When A15 Nb$_3$Si is calculated with r²SCAN, the volume per atom is 16.6 Å^3/atom. In the lab, Nb3Si (Pm-3m) shows a volume of 18.79 Å³/atom (diffraction). When CoMn2O4 (I41/amd) is calculated with r²SCAN, the volume per atom is 10.7 Å^3/atom. When eta carbide (Fe$_2$C) is calculated with optB88-vdW, the volume per atom is 9.4 Å^3/atom. When ZrGeTe$_3$ (Pnma) is calculated with r2SCAN+rVV10, the volume per atom is 31.8 Å^3/atom. When Ca4Au (C2/m) is calculated with r²SCAN, the volume per atom is 35.0 Å^3/atom. We ran r²SCAN on double perovskite Ca2FeOsO6 (P21/c) and found that its volume per atom is 11.3 Å^3/atom. When Rb$_2$AgScCl$_6$ (Fm$\bar{3}$m) is calculated with r²SCAN, the volume per atom is 27.8 Å^3/atom. When Li$_2$Ti$_4$O$_9$ (P$\bar{3}$c1) is calculated with r²SCAN, the volume per atom is 10.1 Å^3/atom. When Li$_5$Tl$_2$ (R$\bar{3}$m) is calculated with r²SCAN, the volume per atom is 18.5 Å^3/atom. When it is measured, the volume is 18.71 Å³/atom (diffraction). When CaSi$_2$O$_5$ (Pbam) is calculated with r²SCAN, the volume per atom is 9.5 Å^3/atom. When CaSi2O5 (C2/c) is measured, the volume is 10.00 Å³/atom (diffraction). When GaSiO$_3$ (P$\bar{3}$1m) is calculated with r2SCANh, the volume per atom is 11.3 Å^3/atom. We ran r2SCAN+rVV10 on SrRhP (Pnma) and found that its volume per atom is 22.3 Å^3/atom. We ran r2SCAN+U on Mg$_2$NiNb$_2$O$_8$ (C2/c) and found that its volume per atom is 10.9 Å^3/atom. We ran r2SCAN+rVV10 on Cu2MgSiTe3S (Cm) and found that its volume per atom is 24.9 Å^3/atom. We ran r²SCAN on AgHfF$_6$ (C2/m) and found that its volume per atom is 17.9 Å^3/atom. We ran HSE on LaP$_3$O$_9$ (C222$_1$) and found that its volume per atom is 14.1 Å^3/atom. When it is measured, the volume is 13.90 Å³/atom (diffraction). When MgAl2O4 spinel (Fd-3m) is calculated with r2SCAN0, the volume per atom is 9.2 Å^3/atom. In experiments on it, the volume is 9.42 Å³/atom (diffraction). When O3-NaTiO$_2$ (R$\bar{3}$m) is calculated with r²SCAN, the volume per atom is 10.6 Å^3/atom. When inverse perovskite Sc$_3$InN is calculated with r²SCAN, the volume per atom is 17.7 Å^3/atom. Experimentally, it has a volume of 17.60 Å³/atom (diffraction). When LaGeSe$_3$ (P2$_1$/c) is calculated with r2SCAN+rVV10, the volume per atom is 26.6 Å^3/atom. When V$_3$Mn$_4$Al (Im$\bar{3}$m) is calculated with r2SCAN+rVV10, the volume per atom is 13.3 Å^3/atom. When LaCuOSe (P4/nmm) is calculated with r²SCAN, the volume per atom is 18.1 Å^3/atom. In the lab, it shows a volume of 18.19 Å³/atom (diffraction). When TmCo4B (P6/mmm) is calculated with r²SCAN, the volume per atom is 12.0 Å^3/atom. When TlY$_2$CuSe$_4$ (Cmcm) is calculated with HSE, the volume per atom is 25.9 Å^3/atom.